We ran DFT-r2SCAN on an isolated sheet of In3GaSe3S (-1.2% biaxial strain in its plane) (remark: doubtful) and found that its ionization potential is 6.18 eV.
We ran DFT-PBE on cubic double perovskite Ba2YNbO6 and found that its minimum optical phonon frequency ω_min at the Γ point (imaginary modes negative) is -87.82 cm^-1, its average electronic part of the relative permittivity is 4.801, its direction-averaged n(0) is 2.191 and its ne − no is 0.000.
We ran MACE-MPA-0 (machine-learned potential) on Be3ZnO4 in Amm2 (+2.25% uniaxial strain along [010], other dimensions held) (remark: without LO-TO splitting) and found that its highest-frequency Γ mode without LO–TO splitting is 859 cm^-1.
When Sb4Se3SI4 in Pm, monoclinic (-2% uniaxial strain along [100]) is calculated with PET-OMAD-S+D3(BJ) (machine-learned potential), the elastic strain energy is 1.330 meV atom⁻¹ and the uniaxial stress (+ tensile, − compressive) is -0.773 GPa.
We ran DFT-PBEsol on TiO2 in P63/mmc and found that its density is 1.839 g/cm^3, its ⟨dNN⟩ is 1.802 Å, its unit-cell parameter a is 5.890 Å, its cell parameter along the c axis is 9.603 Å and its average Ti-site bond length (4 nearest neighbors) is 1.802 Å. Measurements on TiO2 (phase not stated) find a density of 4.17 g/cm³.
When HfMoN2 in P-3m1, trigonal (-3% biaxial strain in the (10-10) plane) is calculated with DFT-PBEsol (remark: doubtful), the average band velocity magnitude at EF is 3.360 10⁵ m/s.
We ran DFT-r2SCAN on Tl4PbTe3 in I4/mcm, tetragonal (+2.25% biaxial strain in the (001) plane) and found that its V/N is 34.3 A^3/atom. Measurements on unstrained Tl4PbTe3 (I4/mcm) find a volume of 31.96 Å³/atom (diffraction).
When LiSbS2 in C2/c, monoclinic (-1% biaxial strain in the (100) plane) is calculated with DFT-PBEsol, the maximum distance from Li to its first-shell neighbors is 2.708 Å and the strain perpendicular to the (100) plane is 0.627 %.
We ran DFT-PBEsol on ZrTiCo2Bi2 in P-4m2, tetragonal and found that its elastic-constant Debye temperature TD is 312.1 K.
When Sn2S3Te in C2, monoclinic (at 1.5 GPa) is calculated with B3PW91, the theoretical smallest direct gap is 2.450 eV.
When an isolated sheet of Bi2SeTe2 is calculated with DFT-PBEsol, the ionization potential is 4.70 eV.
When TiTa in Cmmm, orthorhombic is calculated with DFT (LDA), the density is 11.49 g/cm^3, the ⟨dNN⟩ is 2.778 Å, the unit-cell parameter a is 3.194 Å, the cell parameter along the b axis is 4.553 Å, the cell parameter along the c axis is 4.546 Å and the average Ta-site bond length (8 nearest neighbors) is 2.779 Å.